RbSc(SeO3)2 [P63mc, no. 186] by r2SCAN+D3 -> formation energy -1.92 eV/atom
CsTa3O6(SeO3)2 [P-3m1, no. 164], r2SCAN-optimized structure by HSE06 -> theoretical band gap E_g 4.14 eV
zirconium trisulfide [P21/m, no. 11] by vdW-DF2 -> formation energy -1.32 eV/atom; vs measured: formation enthalpy = -619.8 kJ/mol, or -1.606 eV/atom (powder, assessed value from Chemical Thermodynamics of Zirconium)
FeSb2O4 [P42/mbc] by PBE -> spin magnetic moment μ_S on the iron atom 3.33 μB; vs measured: ordered moment = 3.8 μB (for Fe, 4.2 K, neutron powder diffraction)